Calculated properties

Compound  Symmetry  Case  Theory  Remark  Result  measured
Br$_{6}$Cs$_{2}$MnSr  No. 164  (10$\bar{1}$0) face, 13.3-Å-thick slab  r²SCAN+rVV10  -  max. atomic spin moment m$_{s}$ 4.604 μB  -
Nb5VIrAu  Pmm2  -  r²SCAN  -  bulk modulus B$_{0}$ 215 GPa  -
geikielite (MgO$_{3}$Ti)  -  (10$\bar{1}$1) face, 12.5-Å-thick slab  HISS  -  calculated E$_{g}$ 5.94 eV  bulk MgO3Ti (R-3): band gap 3.7 eV (298 K)
Ge7S2Se2Te3  Cm  neutral Se vacancy (site 1 of 2), 56-atom cell  r²SCAN  -  average outward displacement of the defect's nearest neighbors -0.107 Å; largest displacement of a host atom 0.733 Å  -
Au$_{3}$GeLa  No. 8  (010) face, 6.5-Å-thick slab  HSE  doubtful: it includes the strain energy of another functional's geometry  surface formation energy 0.99 J m-2  -
In$_{2}$PtSc  No. 12  neutral O at an interstitial site, 32-atom host supercell  GGA-PBEsol  -  density of electronic states g(E) within roughly 0.4 eV on either side of the Fermi level 0.460 states/eV per atom  -
Cr$_{8}$Rh  No. 139  neutral N at an interstitial site, 27-atom host supercell, Rh-rich regime  MACE-MPA-0 (machine-learned potential)  -  E$_{f}$ -0.51 eV  -
Mg2LaZn4  I4/mmm  neutral La vacancy, 28-atom cell  GGA-PBEsol  -  density of electronic states g(E) within roughly 0.4 eV on either side of the Fermi level 0.349 states/eV per atom  -
NaCl-type MgSe  -  -  PET-OMat-S (machine-learned potential)  -  bulk modulus B$_{0}$ 63 GPa  bulk modulus 62.8 GPa (powder, energy-dispersive X-ray diffraction under pressure)
ordered SrSe$_{0.8}$Te$_{0.2}$  No. 87  (100) face, 5.0-Å-thick slab  HSE  -  ionization energy 5.02 eV  -
AgRhSr$_{4}$  No. 15  (110) face, 14.3-Å-thick slab  HSE  doubtful: it includes the strain energy of another functional's geometry  surface formation energy 0.41 J m-2  -
AuCu7Sn8  P-3m1  neutral Cu vacancy (site 2 of 4), 48-atom cell, from the pure elements  PET-OMat-S (machine-learned potential)  -  E$_{f}$ 0.51 eV  -
CuPt$_{2}$Si$_{2}$Sr  No. 164  -  GGA-PBEsol  without LO-TO splitting  highest phonon wavenumber at q = 0 (without LO–TO splitting) 345 cm^-1  -
Be$_{2}$Se$_{5}$Zn$_{3}$  No. 160  neutral Be-on-Zn antisite defect (site 2 of 3), 40-atom host supercell  HSE  -  average outward displacement of the defect's nearest neighbors -0.165 Å; largest displacement of a host atom 0.209 Å  -
AgCu$_{2}$  No. 12  neutral Cu vacancy defect (site 2 of 3), 36-atom host supercell, Ag-rich regime  GGA-PBEsol  doubtful: it relaxed to a cell whose proportions differ from the given one's by over 8%  E$_{f}$ 1.04 eV  -
Cs$_{5}$KS$_{6}$  No. 38  -  PET-OMAD-S (machine-learned potential)  -  bulk modulus B$_{0}$ 16 GPa  -